rVV10 predicts that ordered GaTe₀.₅S₀.₅ [P6₃mc, #186] (+2.4% equibiaxial strain in (0001)) has a cell volume per atom of 27.9 Å³ per atom.
GFN1-xTB (tight binding) gives GaAl₅PAs₅ [P3m1, #156] (+2.4% equibiaxial strain in (0001)) a cell volume per atom of 22.7 Å³ per atom.
HISS gives VPdAl2 [P4/mmm] a DOS near EF (about ±0.2 eV) of 0.585 states/eV per atom, a mean magnitude of the group velocity on the Fermi surface of 3.808 10⁵ m/s, an elastic tensor component C11 of 145.7 GPa, an elastic tensor component C12 of 232.0 GPa, an elastic tensor component C13 of 125.1 GPa and an elastic tensor component C33 of 225.3 GPa.
HSE06 hybrid DFT gives Cu₂Ge₃O₈ [C2/m, #12] (remark: not the ground state) a calculated band gap of 3.54 eV.
DFT (PBEsol) gives Hf₄CoSi [I422, #97] an incompressibility of 143 GPa.
PET-OMAD-S (machine-learned potential) gives YZnCuSi₂ [I4̄m2, #119] (remark: without LO-TO splitting) a highest Γ-point phonon frequency of 451 cm^-1.
PET-OMat-S (machine-learned potential) gives RuIn₃ [P4₂/mnm, #136] (+1.2% equibiaxial strain in (110)) a lattice thermal conductivity at 300 K, averaged over x, y and z of 2.979 W/mK, an in-plane (⊥ c) lattice thermal conductivity at 300 K of 3.144 W/mK, a c-axis lattice thermal conductivity at 300 K of 2.650 W/mK and an average lattice thermal conductivity of the isotopically pure crystal at 300 K of 2.989 W/mK. Measurements on unstrained RuIn3 (P42/mnm) find a thermal conductivity of 2 W/(m K) (polycrystal, 290 K, steady state).
HLE17 gives Mg₃Mn₃Se₄Te₂ [P3m1, #156] (remark: not the ground state) a largest atomic spin magnetic moment of 4.555 μ_B.
HSE06 hybrid DFT predicts that LaYO₃ [P2₁/m, #11] has a calculated Eg^dir of 5.705 eV.
DFT-LDA gives cristobalite-type AlPO4 [I-4] a calculated band gap of 5.59 eV. In experiments on AlPO4 (phase not stated), the optical gap is 8.1 eV.
DFT-LDA gives RaSnO₃ [Pm3̄m, #221] (remark: doubtful: the k-mesh, or the interpolation on it, may be too coarse) an average electronic part of the relative permittivity of 5.485.
DFT (PBEsol) gives 1:2 ordered perovskite Ba₃CaTa₂O₉ (applied [11̄00]–[112̄0] shear of +3%) an E(ε) − E(0) of 3.278 meV/atom and a stress in shear of 2.420 GPa.